We ran r²SCAN on the (011) surface of Li2CoSnS4 in Pc (ending in 0.5 Li (out of LiS) over S, from the bulk band edges) and found that its ionization energy is 5.70 eV.

We ran HSE06 on the (100) surface of C14H12N4PbS2 in Pc (ending in S (out of HS) over half a plane of C, N and Pb, from the bulk band edges) and found that its ionization energy is 7.07 eV.

We ran r2SCAN+rVV10 on the (0001) surface of HgGa2Se2 in R-3m (ending in Hg over Se, from the bulk band edges) and found that its ionization energy is 5.57 eV.

When the (001) surface of Ca(N3)2 in Fddd (ending in half a plane of N over Ca, from the bulk band edges) is calculated with r²SCAN, the ionization energy is 7.64 eV.

When the (0001) surface of ZrS2 in P63mc, no. 186 (top layer S, then Zr, from the bulk band edges) is calculated with r2SCAN+rVV10, the ionization energy is 6.55 eV. Measurements on ZrS2 (P-3m1) find an ionisation energy of 6.9 eV (single crystal, (001) face, photoemission threshold).

We ran r²SCAN on the (01-11) surface of La6Ti3S14 in P3, no. 143 (top layer La, then 2 S, from the bulk band edges) and found that its ionization energy is 4.16 eV.

When the (100) surface of BaMnS2 in Cmcm, no. 63 (top layer BaMnS2, then BaMnS2, from the bulk band edges) is calculated with r2SCAN+rVV10, the ionization energy is 4.67 eV.

We ran HSE06 on the (100) surface of triclinic WO3 (top layer half a layer of O, then O and W, from the bulk band edges) and found that its ionization energy is 8.90 eV.